Computed values

trigonal La3As2Te in No. 164
functional: the bands' velocities (r2SCAN, with PBEsol's spin-orbit correction)
r2SCAN plasma energy including any spin-orbit correction: 2.99 eV

monoclinic In3GaN4 in No. 8
functional: r2SCAN meta-GGA
ρ: 6.74 g/cm3
ΔE vs. competing phases: 47 meV per atom
energy of cohesion: 3.84 eV/atom

RbSeO2F in Pnma
functional: r2SCAN meta-GGA
magnetic moment: 0.00 μB/atom

orthorhombic Sc2Te(301) surface in No. 62
functional: r2SCAN+rVV10
surface energy γ: 1.11 J/m²

galena (PbS) in Fm-3m
functional: Boltzmann equation in r2SCAN
mean ratio of phonon line width to phonon frequency at room temperature (DFT-BTE, r2SCAN): 14.06 %

rhombohedral K3Au3Sb2 in No. 166
functional: r2SCAN meta-GGA
shear modulus G: 10 GPa
elastic modulus: 26 GPa

tetragonal NaTbO2 in No. 141
functional: r2SCAN meta-GGA
shear modulus G: 62 GPa
elastic modulus: 156 GPa

rhombohedral RbGa7 in No. 166
functional: r2SCAN meta-GGA
compression modulus: 46 GPa

tetragonal Sr2GaNbO6 in No. 87
functional: HSE06 hybrid DFT
computed minimum direct band gap: 4.96 eV
computed band gap with SOC: 4.92 eV
expt.: band gap = 3.8 eV (powder, diffuse reflectance)

LaIr3Ge2 in P6/mmm
functional: r2SCAN meta-GGA
volume: 17.7 A^3/atom

tetragonal NdPt3B in No. 99
functional: r2SCAN meta-GGA
E_form: -0.97 eV/atom

cubic In5Se8 in No. 216
functional: r2SCAN+rVV10
remark: the magnetic order is undecided
largest local moment: 0.07 μB
μ0M: 0.02 T
abs(P(EF)): 21 %

tetragonal Ta4SeS in No. 99
functional: r2SCAN+D4
shear modulus G: 55 GPa
elastic modulus: 135 GPa

monoclinic Li4Ni3Ti5O16 in No. 10
functional: r2SCAN+U
shear modulus G: 70 GPa
elastic modulus: 178 GPa

chalcopyrite MgSnSb2, gap: own
functional: r2SCAN+rVV10, with independent particles
thickness giving an optical density (OD) of 3 at a wavelength of 193 nm: 52 nm
optical constant n of the film at a wavelength of 193 nm: 0.93
extinction coefficient k of the film at 193 nm: 2.16

orthorhombic LiNb2O5 in No. 63
functional: PBEsol+U
static dielectric constant κ: 15.5